| Compound | Symmetry | System | expt. | Method | Remark | Result |
|---|---|---|---|---|---|---|
| SnGe<sub>3</sub>Se<sub>3</sub>Te | Pm | (001) plane strained biaxially by -1.6% | - | r²SCAN+rVV10 | - | volume 25 A^3/atom |
| CaNiSiGe<sub>2</sub> | I4mm | - | - | r2SCAN | - | volume 17 A^3/atom |
| Na3ClF2 | P-3m1 | - | - | HSE06 | - | ΔE<sub>f</sub> -2.5 eV atom⁻¹ |
| Ta<sub>4</sub>Nb<sub>3</sub> | P6/mmm | (0001) plane strained biaxially by -2.4% | - | r2SCAN | - | lowest Γ-point phonon frequency excluding acoustic modes (imaginary reported as negative) 89.13 cm-1 |
| Sc<sub>2</sub>In<sub>3</sub>YN<sub>6</sub> | C2/m | - | - | PBEsol | - | lowest Γ-point phonon frequency excluding acoustic modes (imaginary reported as negative) 103.1 cm-1; relative permittivity ε<sub>r</sub> (electronic contribution, averaged over directions) 9.060; isotropic average of the lattice thermal conductivity tensor at 300 K 7.424 W/m·K; direction-averaged lattice contribution to the thermal conductivity at 300 K with every element isotopically pure 7.427 W/m·K; static refractive index n(0) averaged over directions 3.010 |
| CsLaTe<sub>2</sub> | P6<sub>3</sub>/mmc | - | - | r2SCAN | - | volume 44 A^3/atom |
| enargite-type Cu<sub>3</sub>PS<sub>4</sub> | - | ε<sub>biax</sub> = +1.6% in the (001) plane, all other strains zero | - | PBEsol | doubtful | static dielectric constant κ 12 |
| Al5PAsSb3 | Imm2 | - | - | r²SCAN+D3(BJ) | - | ΔE<sub>f</sub> -0.4 eV atom⁻¹ |
| SrMgCu2Ge2 | P-3m1 | - | - | PET-OMAD-S (machine-learned potential) | - | incompressibility 66 GPa |
| LiCaCoH<sub>6</sub> | F-43m | (110) plane strained biaxially by -2% | - | HSE06 | - | computed direct band gap 4.497 eV |
| AuCuSc2Te4 | I-42m | - | - | v2-sregTM | - | orientationally averaged effective hole mass (harmonic average) 0.921 m₀ |
| MgNb<sub>2</sub>Ru<sub>3</sub> | P4/mmm | - | - | PBEsol | - | lowest Γ-point phonon frequency excluding acoustic modes (imaginary reported as negative) 95.52 cm-1 |
| In<sub>5</sub>AlP<sub>6</sub> | Pmm2 | - | - | PET-OMAD-S (machine-learned potential) | - | ΔE<sub>f</sub> -0.3 eV atom⁻¹ |
| In<sub>2</sub>Al<sub>5</sub>P<sub>3</sub>As<sub>4</sub> | R3m | - | - | PBEsol | - | volume 23 A^3/atom |
| NbPtZn | P-6m2 | - | - | LDA | - | mean density of states in a window of roughly ±0.2 eV centred on E<sub>F</sub> 0.404 states/eV per atom; ⟨v<sub>F</sub>⟩ 5.853 10⁵ m/s |
| HfRh<sub>3</sub>B | Pm-3m | - | - | HSE06 | - | lowest Γ-point phonon frequency excluding acoustic modes (imaginary reported as negative) 103.7 cm-1 |
| ZnCd2Hg3Te6 | P3m1 | - | - | TASK | - | orientationally averaged effective hole mass (harmonic average) 0.141 m₀ |
| ZnSiAs2 | R3m | +1% biaxial strain in the (11-20) plane | - | PET-MAD-S 1.6 (machine-learned potential) | without LO-TO splitting | highest phonon wavenumber at q = 0 (without LO–TO splitting) 443 cm-1 |
| Y3ZnAlIn | I4/mmm | - | - | WC | - | mean density of states in a window of roughly ±0.4 eV centred on E<sub>F</sub> 0.610 states/eV per atom |
| γ′-Fe4N | Pm-3m | - | - | PBEsol+DMFT | - | largest paramagnetic-state d-shell local moment at long times 2.741 Bohr magnetons; max. d-shell μ<sub>inst</sub> 2.904 Bohr magnetons |
| chalcostibite CuSbS<sub>2</sub> | - | -1.5% strain applied along the [100] axis | unstrained CuSbS2 (orthorhombic chalcostibite, Pnma): smallest direct gap 1.41 eV (powder, UV-VIS-NIR diffuse reflectance) | HSE06 | - | computed direct band gap 1.606 eV |
| TiSi2-type RuAl<sub>2</sub> | - | (100) plane strained biaxially by +0.5% | - | MACE-MPA-0 (machine-learned potential) | - | E(ε) − E(0) 0.803 meV atom⁻¹; direction-averaged in-plane stress σ<sub>ip</sub> (positive for tension) 1.843 GPa |
| HfCu4Zn | F-43m | - | - | WC | - | mean density of states in a window of roughly ±0.2 eV centred on E<sub>F</sub> 0.198 states/eV per atom |
| Li<sub>3</sub>NbS<sub>3</sub>Te | R3m | - | - | LAK | doubtful: it includes the strain energy of another functional's geometry | ΔE<sub>f</sub> -1.2 eV atom⁻¹ |